| crystal | symmetry | system | experiment | method | result |
|---|---|---|---|---|---|
| Ag1 As2 Cu1 Sr2 | P-6m2, hexagonal | selenium on the arsenic site (SeAs) (next to 3 Ag), 1 out of 24 | - | r2SCAN | lattice constant a 4.416 Å; lattice constant c 8.441 Å; mean distance from the doped site to its 3 nearest neighbours 2.636 Å; change in volume per atom 0.199 % |
| rock-salt CaO | Fm-3m | Sn substituting for Ca, 1 in 16 | undoped CaO (Fm-3m): band gap = 7.0 eV | PBEsol | theoretical widest gap near the Fermi level 1.801 eV; theoretical gap between filled and empty levels 1.801 eV |